crystal	space group	case	theory	theoretical energy band gap [eV]	observed
monoclinic Ni2CoWMoSi4	C2, No. 5	at 16 GPa	rev-vdW-DF2	0.00	-
cubic Ca3WO6 (tricalcium tungstate)	Fm-3m, No. 225	at 3 GPa	PBEsol	2.77	Ca3WO6 (P21/c) at ambient pressure: band gap 3.6 eV (powder, diffuse reflectance)